Computed values

1T-titanium disulfide, +2% uniaxial strain along [11-20], other dimensions held by HSE12s → computed band gap 0.7 eV [experiment: TiS2 (P-3m1): band gap = 0.3 eV (give or take 0.1, an indirect gap, at an unstated temperature, by angle-resolved photoemission, on a nearly stoichiometric sample)]
cobalt phosphosulfide [Pmn21, no. 31], -1% uniaxial strain along [100] by PBEsol (remark: without LO-TO splitting) → top optical phonon 465 cm⁻¹
Zn3Al2S5Se [R3, no. 146], -1.5% biaxial strain in the (0001) plane by RS-DDH → computed smallest direct gap 3.901 eV
Ta2P2TeSe [C2, no. 5] by RPA@r2SCAN → energy of mixing from TaPSe and TaPTe in the Immm structure 34.61 meV/atom
intermetallic Mg2RuZn [Imm2, no. 44] by HSE06 (remark: doubtful: it includes the strain energy of another functional's geometry) → energy of formation -0.1 eV per atom
CsIrSe2 (cesium iridium selenide) [R3m, no. 160] by MGGAC → computed smallest direct gap 2.034 eV
BaAgZn2Ga [Imm2], at 4 GPa by LDA → volume 20 Å³ per atom
NaLiCdO2 (sodium lithium cadmium oxide) [P3m1, no. 156], +3% biaxial strain in the (11-20) plane by PBEsol → energy relative to the unstrained cell 7.924 meV/atom, mean in-plane stress, positive in tension 3.320 GPa
CsKLi2ZrSe4 [P2, no. 3], -3% uniaxial strain along [100], other dimensions held by r²SCAN → computed smallest direct gap 2.899 eV
titanium orthosilicate [Cmmm, no. 65], at 10 GPa by rigid-ion Morse (force field) → volume 9 Å³ per atom
L12 Co3Pt by r²SCAN → lowest optical phonon at the zone centre (negative if imaginary) 124.5 cm⁻¹
Au2Al2STeSe2 [C2, no. 5] by MS2 (remark: doubtful: it includes the strain energy of another functional's geometry) → energy of formation -0.5 eV per atom
CdZn4Se2Te3 [R3m, no. 160], on the lattice of CdZn4S2Te3 by HSE06 → computed smallest direct gap 1.654 eV
NiPtBr6 [R-3] by r2SCANh (remark: not the ground state) → net moment 0.2 μB per atom
Li2SnI6 (lithium tin iodide) [R-3, no. 148] by PET-OMAD-S+D3(BJ) (machine-learned potential) → energy of formation -1.1 eV per atom
intermetallic TiAgIn [F-43m, no. 216] by HSE06 → lattice constant a 6.291 Å, density 7.219 g/cm³, mean distance to the nearest neighbour 2.724 Å, mean distance from Ti to its 4 nearest neighbours 2.724 Å